Computed values

| crystal | symmetry | case | functional | remark | result | expt. |
|---|---|---|---|---|---|---|
| SnGa2O4 | No. 40 | - | DFT-PBEsol | - | longest distance from Sn to its first shell of neighbours 2.252 Å | - |
| MoNiP2 | No. 164 | (0001)-plane biaxial strain: +1.6% | DFT-PBEsol | - | volume 13.4 Å³/atom | - |
| Ruddlesden-Popper Sr2HfO4 | - | at 4 GPa | DFT-PBE | without LO-TO splitting | highest zone-center phonon frequency 629 cm-1 | - |
| Na2H2BiI | No. 6 | - | DFT-PBEsol | - | formation energy -0.51 eV/atom | - |
| AlB7N8 | No. 42 | at 0.5 GPa | GFN1-xTB (tight binding) | - | calculated smallest direct gap 2.379 eV | - |
| Sb2Se2Te | - | free-standing 2D crystal, +1.5% in-plane biaxial strain | HSE06@PBE | doubtful | ionization energy 5.35 eV | - |
| CaRu2P2 | No. 139 | cell parameters taken from CaFe2P2 | DFT-PBE | - | density of states within about 0.2 eV of the Fermi level 0.419 states/eV per atom | - |
| CoMg3O4 | No. 6 | - | MACE-MPA-0 (machine-learned potential) | - | shear modulus (Hill average) 48.06 GPa; Young's modulus (Hill average) 127.9 GPa; highest zone-centre vibration of the computed cell 523.2 cm⁻¹; Poisson's ratio (Hill average) 0.331; longitudinal speed of sound in a polycrystal 7.544 km/s; transverse speed of sound in a polycrystal 3.793 km/s | - |
| YNi2Si2 | I4/mmm | +2.25% biaxial strain in the (001) plane | DFT-PBEsol | - | strain normal to the (001) plane -1.985 % | - |
| SnSi6C7 | No. 160 | (0001)-plane biaxial strain: +2% | LAK | - | calculated band gap 1.64 eV | - |
| Mn3TeO6 | No. 148 | - | PBE+U | not the ground state | largest spin moment on one atom 4.525 μB | - |
| ZnTa2O6 | P42/mnm | - | PET-OMat-S (machine-learned potential) | - | elastic constant C44 69.30 GPa; Poisson's ratio (Hill average) 0.308; longitudinal speed of sound in a polycrystal 5.963 km/s; transverse speed of sound in a polycrystal 3.141 km/s; elastic Debye temperature 458.5 K | - |
| CuIn2GeO6 | P-6m2 | +3% biaxial strain in the (11-20) plane | DFT (LDA) | - | volume 11.6 Å³/atom | - |
| Si2N2O | No. 36 | (010)-plane biaxial strain: -3% | PBE+D3(BJ) | - | volume 11.2 Å³/atom | unstrained Si2N2O (Cmc21): volume 11.70 Å³/atom (diffraction) |
| CoNiAl2 | No. 123 | +1.5% [100]/[001] shear strain | DFT-PBE | - | mean distance to the nearest neighbour 2.472 Å; shortest distance from Al to its first shell of neighbours 2.465 Å; longest distance from Al to its first shell of neighbours 2.896 Å | - |
| Mn5MoO8 | No. 5 | - | DFT-r2SCAN | - | largest spin moment on one atom 4.530 μB | - |